DFT results

Li<sub>2</sub>BiNbO<sub>6</sub> (space group P4/m); SevenNet-l3i5 (machine-learned potential); elastic stiffness c44 43.33 GPa; isotropic Poisson ratio (VRH) 0.269; longitudinal wave speed c<sub>L</sub> in a polycrystal 6.066 km/s; transverse sound velocity v<sub>t</sub> of the polycrystalline aggregate 3.409 km/s; Debye temperature from elastic wave velocities 485.0 K
BaAl<sub>2</sub>PbO<sub>6</sub> (space group P4/mmm); MACE-MPA-0 (machine-learned potential); elastic stiffness c44 63.91 GPa; isotropic Poisson ratio (VRH) 0.329; longitudinal wave speed c<sub>L</sub> in a polycrystal 5.328 km/s; transverse sound velocity v<sub>t</sub> of the polycrystalline aggregate 2.690 km/s; Debye temperature from elastic wave velocities 393.9 K
Ba<sub>2</sub>SbNbO<sub>6</sub> (space group P4/mmm); MACE-MPA-0 (machine-learned potential); elastic stiffness c44 44.00 GPa
In<sub>5</sub>N<sub>2</sub>P<sub>2</sub>As (space group I-4m2); PET-OMAD-S (machine-learned potential); elastic stiffness c44 38.98 GPa
Ga<sub>5</sub>InP<sub>6</sub> (space group P3m1); PET-OMat-S (machine-learned potential); elastic stiffness c44 39.63 GPa; isotropic Poisson ratio (VRH) 0.244; Vickers hardness (empirical model) 6.710 GPa; longitudinal wave speed c<sub>L</sub> in a polycrystal 5.636 km/s; transverse sound velocity v<sub>t</sub> of the polycrystalline aggregate 3.281 km/s; Debye temperature from elastic wave velocities 388.1 K
ScAl3O6 (space group R-3); MACE-MPA-0+D3(BJ) (machine-learned potential); elastic stiffness c44 75.14 GPa
NbGaC<sub>2</sub> (space group P-3m1); PET-OMAD-S (machine-learned potential); elastic stiffness c44 68.63 GPa; isotropic Poisson ratio (VRH) 0.338; longitudinal wave speed c<sub>L</sub> in a polycrystal 6.503 km/s; transverse sound velocity v<sub>t</sub> of the polycrystalline aggregate 3.220 km/s; Debye temperature from elastic wave velocities 461.0 K
AlCu2InO4 (space group P-3m1), on the lattice of ScCu2InO4; MACE-MPA-0 (machine-learned potential); elastic stiffness c44 28.03 GPa; isotropic Poisson ratio (VRH) 0.338; longitudinal wave speed c<sub>L</sub> in a polycrystal 5.014 km/s; transverse sound velocity v<sub>t</sub> of the polycrystalline aggregate 2.482 km/s; Debye temperature from elastic wave velocities 346.3 K
Hf<sub>4</sub>WC<sub>5</sub> (space group R-3m); MACE-MPA-0 (machine-learned potential); elastic stiffness c44 224.0 GPa; isotropic Poisson ratio (VRH) 0.233; longitudinal wave speed c<sub>L</sub> in a polycrystal 6.645 km/s; transverse sound velocity v<sub>t</sub> of the polycrystalline aggregate 3.923 km/s; Debye temperature from elastic wave velocities 564.4 K
BiIn<sub>2</sub>GaO<sub>6</sub> (space group R3); PET-MAD-S 1.6 (machine-learned potential); elastic stiffness c44 59.22 GPa
Ba3PbMn4O12 (space group P-3m1); PET-OMat-S (machine-learned potential) (remark: not the ground state); elastic stiffness c44 51.60 GPa
TiSi<sub>3</sub>Ge<sub>4</sub> (space group P-43m); DFT (PBE); elastic stiffness c44 25.20 GPa
HfMoN<sub>2</sub> (space group P-3m1); PET-OMat-S (machine-learned potential); elastic stiffness c44 191.3 GPa; isotropic Poisson ratio (VRH) 0.262; longitudinal wave speed c<sub>L</sub> in a polycrystal 6.497 km/s; transverse sound velocity v<sub>t</sub> of the polycrystalline aggregate 3.690 km/s; Debye temperature from elastic wave velocities 548.5 K
Al<sub>3</sub>As<sub>2</sub>Sb (space group I-4m2); PET-MAD-S 1.6 (machine-learned potential); elastic stiffness c44 46.41 GPa; isotropic Poisson ratio (VRH) 0.260; Vickers hardness (empirical model) 5.287 GPa; longitudinal wave speed c<sub>L</sub> in a polycrystal 5.262 km/s; transverse sound velocity v<sub>t</sub> of the polycrystalline aggregate 2.997 km/s; Debye temperature from elastic wave velocities 339.1 K
ordered Mg<sub>2</sub>Ge<sub>0.5</sub>Si<sub>0.5</sub>O<sub>4</sub> (space group P3m1); PET-OMat-S (machine-learned potential); elastic stiffness c44 68.29 GPa; isotropic Poisson ratio (VRH) 0.274; longitudinal wave speed c<sub>L</sub> in a polycrystal 7.264 km/s; transverse sound velocity v<sub>t</sub> of the polycrystalline aggregate 4.055 km/s; Debye temperature from elastic wave velocities 602.7 K
Sc4Te (space group P-421c); PET-OMat-S (machine-learned potential); elastic stiffness c44 29.44 GPa; isotropic Poisson ratio (VRH) 0.268; longitudinal wave speed c<sub>L</sub> in a polycrystal 4.889 km/s; transverse sound velocity v<sub>t</sub> of the polycrystalline aggregate 2.753 km/s; Debye temperature from elastic wave velocities 311.9 K
Al (space group Fm-3m); DFT (PBE); elastic stiffness c44 35.95 GPa; isotropic Poisson ratio (VRH) 0.319; longitudinal wave speed c<sub>L</sub> in a polycrystal 6.686 km/s; transverse sound velocity v<sub>t</sub> of the polycrystalline aggregate 3.445 km/s; Debye temperature from elastic wave velocities 451.4 K [experiment: C44 28 GPa (fcc, single crystal, 300 K, literature measurements), Poisson's ratio 0.355 (298 K), longitudinal speed of sound 6.32 km/s (at 5 MHz), transverse speed of sound 3.04 km/s (approximate), Debye temperature 398 K (fcc)]
Ag<sub>5</sub>InBiO<sub>6</sub> (space group P312); MACE-MPA-0 (machine-learned potential); elastic stiffness c44 10.93 GPa
CuAl2 (space group I4/mmm); DFT (PBE); elastic stiffness c44 -2.29 GPa
Ga<sub>3</sub>NAs<sub>2</sub> (space group P3m1); DFT (PBEsol); elastic stiffness c44 39.60 GPa
ordered Sn<sub>0.5</sub>Ge<sub>0.5</sub>O<sub>2</sub> (space group I-4m2); rigid-ion Morse (force field); elastic stiffness c44 74.14 GPa; isotropic Poisson ratio (VRH) 0.315; longitudinal wave speed c<sub>L</sub> in a polycrystal 7.183 km/s; transverse sound velocity v<sub>t</sub> of the polycrystalline aggregate 3.733 km/s; Debye temperature from elastic wave velocities 548.0 K
WMoCuAl5 (space group P4/mmm); EAM (force field); elastic stiffness c44 42.34 GPa
PdAgAuIn (space group P3m1); PET-OMat-S (machine-learned potential); elastic stiffness c44 37.71 GPa; isotropic Poisson ratio (VRH) 0.404; longitudinal wave speed c<sub>L</sub> in a polycrystal 3.097 km/s; transverse sound velocity v<sub>t</sub> of the polycrystalline aggregate 1.244 km/s; Debye temperature from elastic wave velocities 158.0 K
BiRuTi2O6 (space group R3); SevenNet-l3i5 (machine-learned potential); elastic stiffness c44 44.04 GPa; isotropic Poisson ratio (VRH) 0.388; longitudinal wave speed c<sub>L</sub> in a polycrystal 5.287 km/s; transverse sound velocity v<sub>t</sub> of the polycrystalline aggregate 2.262 km/s; Debye temperature from elastic wave velocities 335.6 K